First-principles data

- Co3PdGeSi3 (Pm): GGA-PBEsol mass density 7.322 g/cc, average nearest-neighbor distance ⟨d_NN⟩ 2.290 Å, lattice parameter a 5.278 Å, b-axis lattice constant 3.160 Å, length of lattice vector c 5.985 Å, angle β between the conventional lattice vectors a and c 90.51 degrees
- Fe2CoPdB2 (Cm): GGA-PBEsol mass density 8.728 g/cc, average nearest-neighbor distance ⟨d_NN⟩ 2.094 Å, lattice parameter a 7.157 Å, b-axis lattice constant 4.374 Å, length of lattice vector c 5.095 Å, angle β between the conventional lattice vectors a and c 134.6 degrees
- InGa3S4 (P3m1): PBE+D3(BJ) mass density 4.118 g/cc, average nearest-neighbor distance ⟨d_NN⟩ 2.401 Å, lattice parameter a 3.666 Å, length of lattice vector c 15.67 Å, average of the 3 shortest interatomic distances from the S site 2.401 Å
- AgTe3 (R3m): GGA-PBEsol mass density 7.603 g/cc, average nearest-neighbor distance ⟨d_NN⟩ 2.900 Å, lattice parameter a 4.076 Å, length of lattice vector c 22.35 Å, average of the 6 shortest interatomic distances from the Ag site 2.826 Å; vs measured: a = 8.645, c = 5.272 Å (diffraction)
- yttrium trifluoride (Fm-3m): r²SCAN mass density 5.751 g/cc, average nearest-neighbor distance ⟨d_NN⟩ 2.392 Å, lattice parameter a 5.523 Å, average of the 8 shortest interatomic distances from the Y site 2.392 Å; vs measured: YF3 (orthorhombic YF3 type, Pnma): density 5.069 g/cm³ (X-ray density, X-ray diffraction)
- Nb3Si (Pm-3m): r²SCAN mass density 7.625 g/cc, average nearest-neighbor distance ⟨d_NN⟩ 2.869 Å, lattice parameter a 4.058 Å, average of the 12 shortest interatomic distances from the Si site 2.869 Å; vs measured: a = 4.211 Å (cubic, Cu3Au type); Nb3Si (Ni3P type): density 7.3 g/cm³
- Li3Pt (Fm-3m): GGA-PBEsol mass density 6.481 g/cc
- Ti3SnC4 (P-43m): LDA mass density 4.850 g/cc, average nearest-neighbor distance ⟨d_NN⟩ 2.037 Å, lattice parameter a 4.737 Å, average of the 4 shortest interatomic distances from the Sn site 2.149 Å
- Ga3PAsSb (P3m1): LDA mass density 5.232 g/cc, average nearest-neighbor distance ⟨d_NN⟩ 2.415 Å, lattice parameter a 4.025 Å, length of lattice vector c 9.884 Å, average of the 4 shortest interatomic distances from the Ga site 2.469 Å
- WCrS4 (P-6m2): rev-vdW-DF2 mass density 5.916 g/cc, average nearest-neighbor distance ⟨d_NN⟩ 2.355 Å, lattice parameter a 3.108 Å, length of lattice vector c 12.21 Å, average of the 3 shortest interatomic distances from the S site 2.355 Å
- rock-salt niobium(IV) carbide (Fm-3m): LDA mass density 8.018 g/cc, average nearest-neighbor distance ⟨d_NN⟩ 2.215 Å, lattice parameter a 4.430 Å, average of the 6 shortest interatomic distances from the Nb site 2.215 Å; vs measured: density 7.82 g/cm³ (cubic, theoretical (fully dense)), a = 4.477 Å (rock salt)
- Ba3HfTi2O9 (P4/mmm): r²SCAN mass density 6.878 g/cc, average nearest-neighbor distance ⟨d_NN⟩ 2.169 Å, lattice parameter a 4.068 Å, length of lattice vector c 12.11 Å, average of the 6 shortest interatomic distances from the Hf site 2.062 Å
- HfTi3Se8 (Cm): GGA-PBEsol mass density 5.828 g/cc, average nearest-neighbor distance ⟨d_NN⟩ 2.467 Å, lattice parameter a 11.59 Å, b-axis lattice constant 5.092 Å, length of lattice vector c 10.23 Å, angle β between the conventional lattice vectors a and c 115.8 degrees
- Pb2FeBiO6 (P4/mmm): GGA-PBEsol mass density 9.472 g/cc, average nearest-neighbor distance ⟨d_NN⟩ 2.111 Å, lattice parameter a 4.104 Å, length of lattice vector c 8.068 Å, average of the 6 shortest interatomic distances from the Bi site 2.100 Å
- lanthanum orthotantalate (P2/c): GGA-PBE mass density 7.554 g/cc, average nearest-neighbor distance ⟨d_NN⟩ 2.018 Å, lattice parameter a 5.343 Å, b-axis lattice constant 5.771 Å, length of lattice vector c 5.511 Å, angle β between the conventional lattice vectors a and c 96.77 degrees
- SiO2 (I-42d), at 8 GPa: PBE+D3(BJ) mass density 2.884 g/cc, average nearest-neighbor distance ⟨d_NN⟩ 1.622 Å, minimum distance from Si to any other atom 1.622 Å; vs measured: SiO2 (phase not stated) at ambient pressure: density 2.65 g/cm³ (crystalline)
- ZrCr3N4 (Cmmm): GGA-PBE (remark: not the ground state) mass density 6.393 g/cc, average nearest-neighbor distance ⟨d_NN⟩ 2.103 Å, lattice parameter a 5.992 Å, b-axis lattice constant 8.550 Å, length of lattice vector c 3.075 Å, average of the 6 shortest interatomic distances from the Cr site 2.121 Å
- SnC2O6 (C222): GGA-PBE mass density 3.588 g/cc, average nearest-neighbor distance ⟨d_NN⟩ 1.448 Å, lattice parameter a 4.473 Å, b-axis lattice constant 8.925 Å, length of lattice vector c 5.535 Å, average of the 4 shortest interatomic distances from the C site 1.398 Å
- LaCo3B4O12 (R32): GGA-PBEsol mass density 4.987 g/cc, average nearest-neighbor distance ⟨d_NN⟩ 1.500 Å, lattice parameter a 9.330 Å, length of lattice vector c 7.301 Å, average of the 6 shortest interatomic distances from the Co site 1.905 Å
- Ca3Cu3SbPAs (P-6): GGA-PBEsol mass density 5.263 g/cc, average nearest-neighbor distance ⟨d_NN⟩ 2.696 Å, lattice parameter a 6.806 Å, length of lattice vector c 4.236 Å, average of the 12 shortest interatomic distances from the Cu site 2.969 Å
- As2TaOsO8 (I-4): GGA-PBE mass density 7.899 g/cc, average nearest-neighbor distance ⟨d_NN⟩ 1.959 Å, lattice parameter a 5.066 Å, length of lattice vector c 10.63 Å, average of the 8 shortest interatomic distances from the As site 2.272 Å
- NaLiMn4S8 (F-43m), +0.5% biaxial strain in the (110) plane: GGA-PBEsol mass density 3.451 g/cc, average nearest-neighbor distance ⟨d_NN⟩ 2.336 Å, shortest Na–X distance (X in the first shell) 2.469 Å, maximum distance from Na to its first-shell neighbors 2.477 Å, perpendicular strain ε_⊥ along the (110) normal -0.600 %
- spinel MgRh2O4: GGA-PBEsol mass density 6.282 g/cc, average nearest-neighbor distance ⟨d_NN⟩ 2.019 Å, lattice parameter a 8.536 Å, average of the 4 shortest interatomic distances from the Mg site 2.008 Å; vs measured: a = 8.53 Å (spinel)
- In2GaSe4 (P3m1): PBE+D3(BJ) mass density 5.372 g/cc, average nearest-neighbor distance ⟨d_NN⟩ 2.585 Å, lattice parameter a 4.072 Å, length of lattice vector c 13.24 Å, average distance from the Se site to its first coordination shell 2.642 Å
- tungsten trisulphide (P4/nmm): GGA-PBEsol mass density 3.990 g/cc, average nearest-neighbor distance ⟨d_NN⟩ 2.211 Å, lattice parameter a 6.310 Å, length of lattice vector c 5.853 Å, average distance from the S site to its first coordination shell 2.267 Å
- GeTiO3 (P4mm): GGA-PBEsol mass density 4.538 g/cc, average nearest-neighbor distance ⟨d_NN⟩ 1.901 Å, lattice parameter a 3.715 Å, length of lattice vector c 4.467 Å, average of the 8 shortest interatomic distances from the Ge site 2.498 Å
- simple cubic elemental tin: GGA-PBE mass density 6.674 g/cc, average nearest-neighbor distance ⟨d_NN⟩ 3.091 Å, lattice parameter a 3.091 Å, average of the 3 shortest interatomic distances from the Sn site 3.091 Å; vs measured: Sn (β (white), I41/amd): density 7290 kg/m³ (293 K)
- VNbS4 (P-6m2): rVV10 mass density 3.950 g/cc, average nearest-neighbor distance ⟨d_NN⟩ 2.448 Å, lattice parameter a 3.300 Å, length of lattice vector c 12.13 Å, average of the 6 shortest interatomic distances from the V site 2.409 Å
- AlMoN2 (R-3m): GGA-PBEsol mass density 6.969 g/cc, average nearest-neighbor distance ⟨d_NN⟩ 2.041 Å, lattice parameter a 2.834 Å, length of lattice vector c 15.52 Å, average of the 6 shortest interatomic distances from the Al site 1.994 Å
- LiBSiSe4 (I-4): GGA-PBEsol mass density 4.014 g/cc, average nearest-neighbor distance ⟨d_NN⟩ 2.167 Å, lattice parameter a 5.776 Å, length of lattice vector c 8.969 Å, average of the 2 shortest interatomic distances from the Se site 2.183 Å
- ZnMnSeTe (R-3m), spins alternating (10-10) planes: LDA mass density 7.077 g/cc, average nearest-neighbor distance ⟨d_NN⟩ 2.602 Å
- YLuIn2O6 (I-42m): GGA-PBE mass density 7.272 g/cc, average nearest-neighbor distance ⟨d_NN⟩ 2.154 Å, lattice parameter a 5.792 Å, length of lattice vector c 8.026 Å, average of the 6 shortest interatomic distances from the In site 2.130 Å